When monoclinic GeBr<sub>4</sub> (tetrabromogermane) (space group C2/c, #15) (at 8 GPa) is calculated with GW (G₀W₀@HSE06), the theoretical smallest direct gap is 5.137 eV.
When Ca2CdAsBi (space group Cmc21) (on the lattice of Ca2CdSbBi) is calculated with hybrid DFT (HSE06), the theoretical smallest direct gap is 0.701 eV.
When stannite copper cadmium tin sulphide (-0.5% uniaxial strain along [110]) is calculated with SCAN0, the theoretical smallest direct gap is 2.037 eV. When unstrained Cu2CdSnS4 (stannite, I-42m) is measured, the band gap is 1.29 eV (direct).
When K2ScTlBr6 (space group R3) is calculated with DFT (r2SCAN), the theoretical smallest direct gap is 3.361 eV.
We ran SCAN0 on tetragonal NaLiBeGeSe<sub>4</sub> (space group I-4, #82) (-0.5% uniaxial strain along [001]) and found that its theoretical smallest direct gap is 4.316 eV.
When Lu2GeTe (space group I-42d) is calculated with r²SCANh, the theoretical smallest direct gap is 1.071 eV.
We ran hybrid DFT (HSE06) on tetragonal Cd<sub>4</sub>ZnS<sub>5</sub> (space group I-4m2, #119) (-0.8% biaxial strain in the (001) plane) and found that its theoretical smallest direct gap is 2.252 eV and its median energy of optical excitations is 7.013 eV.
We ran SOGGA11-X on Lu6TeO12 (space group R-3) (on the lattice of Sc6TeO12) and found that its theoretical smallest direct gap is 7.602 eV.
We ran hybrid DFT (HSE06) on Zn4Cd6SeSTe8 (space group P1) and found that its theoretical smallest direct gap is 1.643 eV.
We ran HISS on monoclinic W<sub>4</sub>S<sub>2</sub>Te<sub>3</sub>Se<sub>3</sub> (space group Pm, #6) and found that its theoretical smallest direct gap is 1.601 eV.
When Li2UO4 (space group I4/mmm) is calculated with hybrid DFT (HSE06), the theoretical smallest direct gap is 4.337 eV.
We ran DFT-PBEsol on CaPbY4O8 (space group F-43m) and found that its theoretical smallest direct gap is 3.075 eV.
We ran r²SCAN+D3(BJ) on monoclinic BiBr<sub>2</sub>I (space group C2/m, #12) and found that its theoretical smallest direct gap is 2.829 eV.
When KCdBiBr6 (space group P312) is calculated with WC, the theoretical smallest direct gap is 3.263 eV.
When C4F6 (space group R-3m) (at 1.5 GPa) is calculated with TASK, the theoretical smallest direct gap is 7.098 eV.
When Ge2Sb4SeTe7 (space group Pm) is calculated with GW (G₀W₀@HSE06) (remark: doubtful), the theoretical smallest direct gap is 0.472 eV.
When rhombohedral Sr<sub>2</sub>La<sub>2</sub>ZnW<sub>2</sub>O<sub>12</sub> (space group R-3, #148) (on the lattice of Ba2La2ZnW2O12) is calculated with HSE03, the theoretical smallest direct gap is 4.449 eV.
We ran HSE06+D3(BJ) on Se (space group C2/c) (remark: doubtful: the cell may not be fully relaxed) and found that its theoretical smallest direct gap is 1.831 eV. Experimentally, Se (P3221) has a smallest direct gap of 1.95 eV (at an unstated temperature).
We ran HSE06+D3 on monoclinic In<sub>2</sub>Al<sub>5</sub>GaTe<sub>4</sub>S<sub>4</sub> (space group Cm, #8) (+1.2% biaxial strain in the (100) plane) and found that its theoretical smallest direct gap is 0.825 eV, its E<sub>strain</sub> is 2.251 meV per atom and its average in-plane normal stress (+ tensile, − compressive) is 1.106 GPa.
When monoclinic WCl<sub>3</sub>Br (space group C2/m, #12) (at 1 GPa) is calculated with PBE0, the theoretical smallest direct gap is 1.971 eV.
We ran DFT-PBEsol on orthorhombic IrSBr (space group Pmmn, #59) (remark: doubtful: the gap is so narrow that the bands may be crossed or inverted) and found that its theoretical smallest direct gap is 0.023 eV.
When rhombohedral ZnGeO<sub>3</sub> (zinc metagermanate) (space group R-3c, #167) (on the lattice of ZnSnO3) is calculated with PBE0, the theoretical smallest direct gap is 2.316 eV.
When Sr2LuBiO6 (space group C2/m) (-1.6% biaxial strain in the (010) plane) is calculated with DFT (r2SCAN), the theoretical smallest direct gap is 2.772 eV.
When ZnCdTaN3 (space group Cm) is calculated with hybrid DFT (HSE06), the theoretical smallest direct gap is 2.984 eV and the median energy of optical excitations is 7.132 eV.